compound, symmetry, case, functional, remark, result, lab value
Co-Ni-Cu compound CoNiCu, I4mm, -, PBEsol, -, aggregate compressional wave velocity V_P 5.922 km/s; transverse elastic wave velocity in the polycrystal 3.149 km/s; θ_D from the mean sound velocity 475.3 K, -
vanadium tin selenide (VSnSe4), -, "sheet, ε_yy = +2%, other strain components zero, y in-plane and ⊥ shortest lattice vector", PBE, doubtful, spin polarisation in the vicinity of the Fermi level 49.30 %; maximum local spin moment 0.850 Bohr magnetons, -
diamond cubic Si, Fd-3m, -, SCC-DFTB (tight binding), -, mean atomic volume 20.3 Å³ per atom, "volume 20.02 Å³/atom (298 K, diffraction)"
Hf3Se5Te, -, "sheet, -0.8% uniaxial strain along a shortest lattice vector", GLLB-SC, -, theoretical min. direct gap 1.907 eV, -
zirconium tantalum tungsten carbide (ZrTaWC3), P-3m1, "uniaxially strained by -2.4% along [1-100], zero transverse strain", rSCAN, -, average DOS within approximately ±0.4 eV of the Fermi level 0.299 states/eV per atom, -
ordered ZnS0.5Se0.375Te0.125, P3m1, -, Stillinger-Weber (force field), -, Hill shear modulus 33.84 GPa; modulus of elasticity (Hill average) 90.30 GPa; elastic stiffness coefficient c11 148.9 GPa; elastic stiffness coefficient c12 74.11 GPa; elastic stiffness coefficient c13 61.44 GPa; elastic stiffness coefficient c33 130.2 GPa, -
Mg2CdO3, C2/m, -1.5% biaxial strain in the (100) plane, PBEsol, -, mean atomic volume 10.5 Å³ per atom, -
ordered BiOCl0.5Br0.5, -, sheet, HSE06, -, theoretical min. direct gap 3.658 eV, -
ordered Cs0.5Rb0.5BiF4, P2/m, -1% biaxial strain parallel to (010), PBEsol, -, mean atomic volume 18.7 Å³ per atom, -
AlP, P63/mmc, -, LDA, -, theoretical band gap 0.33 eV, "AlP (F-43m): band gap 2.45 eV (300 K, indirect absorption edge)"
W3MoO12, I4mm, +1% biaxial strain in the (001) plane, PBEsol, -, mean atomic volume 14.1 Å³ per atom, -
B2 RhAl, Pm-3m, -, PBE, -, mean atomic volume 13.5 Å³ per atom, -
ordered In0.25Ga0.75As, Pm, -, PBEsol, -, crystal density 5.341 g/cm^3; average nearest-neighbour interatomic distance 2.480 Å, -
CoC2N2S2, -, "sheet, +3% in-plane biaxial strain", LDA, -, average nearest-neighbour interatomic distance 1.405 Å; thickness d from the bottommost to the topmost atom 2.698 Å; minimum distance from N to its nearest neighbors 1.178 Å; longest N–neighbour distance in the first coordination sphere 1.178 Å, -
CoNi2Sn6, I4/mmm, -, PBEsol, -, average DOS within approximately ±0.2 eV of the Fermi level 0.405 states/eV per atom, -
ordered Ga0.2Al0.8As, R3m, -, PBEsol, without LO-TO splitting, highest optical phonon frequency at Γ 380 1/cm, -
ordered Sn1.5Si0.5Pb, Cm, -, PET-OMat-S (machine-learned potential), -, bulk modulus B 35 GPa, -
tungsten selenide (WSe2), -, "sheet, +1.2% in-plane biaxial strain", GFN1-xTB (tight binding), -, E_strain 3.725 meV per atom; average in-plane stress (tensile positive) 1.492 N/m, -
ordered Hg0.5Zn0.5Se, P3m1, -, SevenNet-0 (machine-learned potential), without LO-TO splitting, highest optical phonon frequency at Γ 180 1/cm, -
HgZnS2, Cm, -1.5% uniaxial strain along [010], HSE06@PBE, -, theoretical band gap 1.41 eV, -
zinc-blende GaN, -, -, r²SCAN, -, Hill shear modulus 107.9 GPa; modulus of elasticity (Hill average) 272.8 GPa; elastic stiffness coefficient c11 274.3 GPa; elastic stiffness coefficient c12 152.4 GPa; elastic stiffness coefficient c44 158.0 GPa, "C11 285 GPa (4.7 K, picosecond acoustics); GaN (F-43m): Young's modulus 293 GPa (film, Berkovich nanoindentation), C12 149 GPa (film, 515 nm, 295 K, surface Brillouin scattering), C44 157.7 GPa (film, 515 nm, 295 K, surface Brillouin scattering); GaN (P63mc): shear modulus 123 GPa (isotropic average of measured elastic constants)"
potassium tin chloride (K2SnCl6), Fm-3m, -, LDA, doubtful, hole eff. mass (directional harmonic avg.) 1.100 m₀, -
Cs2LiSbI6, Fm-3m, -1.5% biaxial strain in the (001) plane, PBE+D4, doubtful, hole eff. mass (directional harmonic avg.) 0.839 m₀, -
ordered Y3Ta0.5Nb0.5O7, C2/m, "(010) in-plane biaxial strain of +1.5%, no out-of-plane cell relaxation", r²SCAN, -, hole eff. mass (directional harmonic avg.) 1.728 m₀, -
scandium aluminum gallium nitride (Sc4AlGaN6), C2/m, +0.8% biaxial strain parallel to (001), PBEsol, -, a-axis lattice constant 5.450 Å; cell length b 9.245 Å; length of lattice vector c 5.395 Å; crystal density 4.711 g/cm^3; average nearest-neighbour interatomic distance 2.143 Å; minimum distance from N to its nearest neighbors 2.118 Å, -
manganese cobalt copper antimonide (Mn2CoCuSb2), P-4m2, -, MACE-MPA-0 (machine-learned potential), without LO-TO splitting, highest optical phonon frequency at Γ 218 1/cm, -
chromium gallium selenide (Cr4GaSe8), F-43m, -, SevenNet-l3i5 (machine-learned potential), -, Hill shear modulus 22.58 GPa; modulus of elasticity (Hill average) 58.53 GPa; elastic stiffness coefficient c11 73.99 GPa; elastic stiffness coefficient c12 34.82 GPa; elastic stiffness coefficient c44 24.82 GPa; Poisson's ratio (Hill) 0.296, -
Zn4HfGeSi2N8, P1, -, PW91, doubtful, hole eff. mass (directional harmonic avg.) 1.805 m₀, -
Zr3TiSi4, Pm, -, LDA, doubtful: it includes the strain energy of another functional's geometry, formation energy from the elements -0.94 eV per atom, -
CuPt-ordered GaP0.5As0.5, -, -0.75% biaxial strain parallel to (11-20), HSE06@PBE, -, theoretical min. direct gap 1.810 eV, "GaP0.5As0.5 (alloy, F-43m): smallest direct gap 2.04 eV (polycrystal, 1e+17 carriers per cm³, 300 K, electroreflectance)"
ordered Hf0.25Zr0.75O2, P-4m2, -, HSE06@PBE, -, theoretical band gap 6.17 eV, -
platinum telluride (PtTe), R-3m, +1.5% biaxial strain parallel to (0001), vdW-DF-cx, -, average DOS within approximately ±0.2 eV of the Fermi level 0.526 states/eV per atom; mean magnitude of the group velocity on the Fermi surface 7.326 10⁵ m/s; E_strain 5.332 meV per atom; average in-plane stress (σ_xx + σ_yy)/2 (tensile > 0) 2.128 GPa, -